First-principles data

InGa2AlAs4 [P-42m] | PET-MAD-S 1.6 (machine-learned potential) | elastic constant C44: 46.13 GPa | Poisson's ratio (Hill average): 0.260 | Vickers hardness (empirical estimate): 5.372 GPa | longitudinal speed of sound in a polycrystal: 4.691 km/s | transverse speed of sound in a polycrystal: 2.671 km/s | elastic Debye temperature: 305.6 K
tetragonal CsNa2TaSe4 [I-42m] | PET-MAD-S 1.6+D3(BJ) (machine-learned potential) | elastic constant C44: 4.17 GPa | Poisson's ratio (Hill average): 0.376 | longitudinal speed of sound in a polycrystal: 2.602 km/s | transverse speed of sound in a polycrystal: 1.159 km/s | elastic Debye temperature: 122.3 K
cubic TiCu3 [Pm-3m], lattice parameters set to TiPd3 values | PBEsol | elastic constant C44: 42.72 GPa | largest spin moment on one atom: 0.823 μB | Poisson's ratio (Hill average): 0.375
tetragonal Rb2I3BrF2 [I4mm] | r²SCAN | elastic constant C44: -1.97 GPa
trigonal Hf3Ta2AlC2 [P3m1] | PET-OMat-S (machine-learned potential) (remark: doubtful: the cell is unstable against strain in DFT) | elastic constant C44: 51.21 GPa | Poisson's ratio (Hill average): 0.302 | longitudinal speed of sound in a polycrystal: 4.426 km/s | transverse speed of sound in a polycrystal: 2.357 km/s | elastic Debye temperature: 309.2 K
tetragonal Mg5CuIn [P4/mmm] | MACE-MPA-0 (machine-learned potential) | elastic constant C44: 25.92 GPa | Poisson's ratio (Hill average): 0.275 | longitudinal speed of sound in a polycrystal: 4.521 km/s | transverse speed of sound in a polycrystal: 2.519 km/s | elastic Debye temperature: 300.2 K
trigonal CsLiZrF6 [P312] | PET-MAD-S 1.6 (machine-learned potential) | elastic constant C44: 12.39 GPa | Poisson's ratio (Hill average): 0.322 | longitudinal speed of sound in a polycrystal: 3.472 km/s | transverse speed of sound in a polycrystal: 1.780 km/s | elastic Debye temperature: 224.5 K
tetragonal MoAu3 [I4/mmm] | EAM (force field) (remark: doubtful: it relaxed to a cell whose proportions differ from the given one's by over 8%) | elastic constant C44: 44.65 GPa | Poisson's ratio (Hill average): 0.416 | longitudinal speed of sound in a polycrystal: 3.410 km/s | transverse speed of sound in a polycrystal: 1.295 km/s | elastic Debye temperature: 169.4 K
trigonal NiAgPd2Al2 [P3m1] | MACE-MPA-0 (machine-learned potential) | elastic constant C44: 35.74 GPa | Poisson's ratio (Hill average): 0.375 | longitudinal speed of sound in a polycrystal: 4.719 km/s | transverse speed of sound in a polycrystal: 2.112 km/s | elastic Debye temperature: 290.9 K
Ta5MoSi4 [P4/m] | PET-OMat-S (machine-learned potential) | elastic constant C44: 138.3 GPa | Poisson's ratio (Hill average): 0.263 | longitudinal speed of sound in a polycrystal: 5.545 km/s | transverse speed of sound in a polycrystal: 3.147 km/s | elastic Debye temperature: 416.6 K
hexagonal PdCu15 [P-6m2] | SevenNet-0 (machine-learned potential) | elastic constant C44: 39.62 GPa | Poisson's ratio (Hill average): 0.367 | longitudinal speed of sound in a polycrystal: 4.766 km/s | transverse speed of sound in a polycrystal: 2.187 km/s | elastic Debye temperature: 319.8 K
cubic Ba4As2S [Fd-3m] | r²SCAN | elastic constant C44: 9.72 GPa | Poisson's ratio (Hill average): 0.389 | longitudinal speed of sound in a polycrystal: 3.064 km/s | transverse speed of sound in a polycrystal: 1.307 km/s | elastic Debye temperature: 124.3 K
cubic TaWNiAl [F-43m] | PBEsol | elastic constant C44: 69.11 GPa | Poisson's ratio (Hill average): 0.366 | longitudinal speed of sound in a polycrystal: 4.717 km/s | transverse speed of sound in a polycrystal: 2.170 km/s | elastic Debye temperature: 297.3 K
rhombohedral MgLu2SiO6 [R-3] | MACE-MPA-0 (machine-learned potential) | elastic constant C44: 54.86 GPa | Poisson's ratio (Hill average): 0.240 | longitudinal speed of sound in a polycrystal: 5.076 km/s | transverse speed of sound in a polycrystal: 2.969 km/s | elastic Debye temperature: 448.1 K
Ba3Sc2HfO9 [P-3m1] | SevenNet-0 (machine-learned potential) | elastic constant C44: 68.54 GPa | Poisson's ratio (Hill average): 0.285 | longitudinal speed of sound in a polycrystal: 5.791 km/s | transverse speed of sound in a polycrystal: 3.178 km/s | elastic Debye temperature: 428.1 K
tetragonal HfPt8 [I4/mmm] | MACE-MPA-0 (machine-learned potential) | elastic constant C44: 92.24 GPa | Poisson's ratio (Hill average): 0.365 | longitudinal speed of sound in a polycrystal: 4.096 km/s | transverse speed of sound in a polycrystal: 1.888 km/s | elastic Debye temperature: 251.2 K
hexagonal LiYbSn [P-6m2] | MACE-MPA-0 (machine-learned potential) | elastic constant C44: 19.18 GPa | Poisson's ratio (Hill average): 0.226 | longitudinal speed of sound in a polycrystal: 3.183 km/s | transverse speed of sound in a polycrystal: 1.893 km/s | elastic Debye temperature: 214.6 K
hexagonal Y2SnC [P6_3/mmc] | SevenNet-l3i5 (machine-learned potential) | elastic constant C44: 44.03 GPa | Poisson's ratio (Hill average): 0.282 | longitudinal speed of sound in a polycrystal: 4.969 km/s | transverse speed of sound in a polycrystal: 2.739 km/s | elastic Debye temperature: 323.2 K
L12 NbIr3 | PBEsol | elastic constant C44: 270.1 GPa | Poisson's ratio (Hill average): 0.238 | longitudinal speed of sound in a polycrystal: 5.825 km/s | transverse speed of sound in a polycrystal: 3.417 km/s | elastic Debye temperature: 461.1 K
rhombohedral CdInSbSe [R3m] | WC | elastic constant C44: 15.43 GPa | Poisson's ratio (Hill average): 0.333 | longitudinal speed of sound in a polycrystal: 3.548 km/s | transverse speed of sound in a polycrystal: 1.776 km/s | elastic Debye temperature: 187.0 K
tetragonal CdHg4Se2Te3 [I-4m2] | SG4 | elastic constant C44: 18.72 GPa | Poisson's ratio (Hill average): 0.364 | longitudinal speed of sound in a polycrystal: 2.880 km/s | transverse speed of sound in a polycrystal: 1.332 km/s | elastic Debye temperature: 140.3 K
ST12 Ge | GFN1-xTB (tight binding) | elastic constant C44: 38.29 GPa | Poisson's ratio (Hill average): 0.233 | Vickers hardness (empirical estimate): 5.773 GPa | longitudinal speed of sound in a polycrystal: 4.516 km/s | transverse speed of sound in a polycrystal: 2.663 km/s | elastic Debye temperature: 311.8 K; vs experimental value: Ge (3-layer polytype, Fd-3m): Debye temperature 360 K (calorimetric, fitted where Cm = half of 3R); Ge (Fd-3m): Poisson's ratio 0.207 (isotropic average of measured elastic constants), Vickers hardness 7.5 GPa (single crystal, 300 K), longitudinal speed of sound 5400 m/s, or 5.4 km/s (low frequency); Ge (cubic, Fd-3m): transverse speed of sound 3.207 km/s (0 K)
trigonal CaInVF6 [P312] | PET-OMat-S (machine-learned potential) | elastic constant C44: 9.88 GPa | Poisson's ratio (Hill average): 0.324 | longitudinal speed of sound in a polycrystal: 3.641 km/s | transverse speed of sound in a polycrystal: 1.859 km/s | elastic Debye temperature: 234.1 K
trigonal CdGeTeO6 [P312] | SevenNet-l3i5 (machine-learned potential) | elastic constant C44: 30.63 GPa | Poisson's ratio (Hill average): 0.315 | longitudinal speed of sound in a polycrystal: 5.360 km/s | transverse speed of sound in a polycrystal: 2.786 km/s | elastic Debye temperature: 399.2 K
tetragonal Ti4CrMoPt2 [P4/mmm] | PET-OMat-S (machine-learned potential) | elastic constant C44: 56.63 GPa | Poisson's ratio (Hill average): 0.350 | longitudinal speed of sound in a polycrystal: 5.025 km/s | transverse speed of sound in a polycrystal: 2.415 km/s | elastic Debye temperature: 325.6 K
tetragonal HgMg6Te7 [I-4m2] | MACE-MPA-0 (machine-learned potential) | elastic constant C44: 16.80 GPa | Poisson's ratio (Hill average): 0.340 | longitudinal speed of sound in a polycrystal: 3.457 km/s | transverse speed of sound in a polycrystal: 1.704 km/s | elastic Debye temperature: 174.4 K
HfRhNiZn [I-4m2] | PET-OMat-S (machine-learned potential) | elastic constant C44: 80.76 GPa | Poisson's ratio (Hill average): 0.352 | longitudinal speed of sound in a polycrystal: 4.572 km/s | transverse speed of sound in a polycrystal: 2.183 km/s | elastic Debye temperature: 298.1 K
rhombohedral CaTl2Se2O8 [R-3m] | PBEsol | elastic constant C44: 7.87 GPa
cubic LiNbOsSn [F-43m] | optB88-vdW | elastic constant C44: 94.32 GPa | Poisson's ratio (Hill average): 0.314 | longitudinal speed of sound in a polycrystal: 5.006 km/s | transverse speed of sound in a polycrystal: 2.609 km/s | elastic Debye temperature: 343.8 K
trigonal Ga3Sc5N7P [P3m1] | SevenNet-0 (machine-learned potential) | elastic constant C44: 34.68 GPa | Poisson's ratio (Hill average): 0.364 | longitudinal speed of sound in a polycrystal: 6.756 km/s | transverse speed of sound in a polycrystal: 3.122 km/s | elastic Debye temperature: 430.3 K
rhombohedral La2GeBr2 [R-3m] | PET-OMAD-S+D3(BJ) (machine-learned potential) | elastic constant C44: 11.50 GPa | Poisson's ratio (Hill average): 0.373
hexagonal YCu2Sb [P6_3/mmc] | PET-OMat-S (machine-learned potential) | elastic constant C44: 41.91 GPa | Poisson's ratio (Hill average): 0.330 | longitudinal speed of sound in a polycrystal: 4.125 km/s | transverse speed of sound in a polycrystal: 2.077 km/s | elastic Debye temperature: 259.7 K